Simulation summary

Task: estimate the r²SCAN+D3(BJ) result for GeSSe5Sn2 [P3m1] ([11-20]–[1-100] shear strain: +1.8%) (remark: without LO-TO splitting).
Answer: highest optical phonon frequency at Γ 327 cm-1

Task: estimate the SevenNet-l3i5 (machine-learned potential) result for RhNiAl2 [Fm-3m] (remark: without LO-TO splitting).
Answer: highest optical phonon frequency at Γ 267 cm-1

Task: estimate the r²SCAN+D3(BJ) result for As4Se3 [R-3m] (-0.75% uniaxial strain along [1-100]) (remark: without LO-TO splitting).
Answer: highest optical phonon frequency at Γ 289 cm-1

In the lab, AgInTe2 (I-42d) at ambient pressure shows a highest zone-centre phonon of 168 cm⁻¹ (far-infrared reflectivity).
Task: estimate the r2SCAN result for AgInTe2 [I-42d] (at 0.5 GPa) (remark: without LO-TO splitting).
Answer: highest optical phonon frequency at Γ 167 cm-1

Q: What does HSE06 give for CdSnTe4Zn2 [C2/m] (remark: without LO-TO splitting)?
A: The highest optical phonon frequency at Γ is 146 cm-1.

Task: estimate the r2SCAN result for F5LiTl4 [I4/m] (remark: without LO-TO splitting).
Answer: highest optical phonon frequency at Γ 440 cm-1

Q: What does GFN1-xTB (tight binding) give for AlGaIn2P4 [Pm] (uniaxially strained by -3% along [010]) (remark: without LO-TO splitting)?
A: The highest optical phonon frequency at Γ is 384 cm-1.

Q: What does HSE06 give for N2Ti3 [R-3m] (in the unit cell of Hf3N2) (remark: without LO-TO splitting)?
A: The highest optical phonon frequency at Γ is 451 cm-1.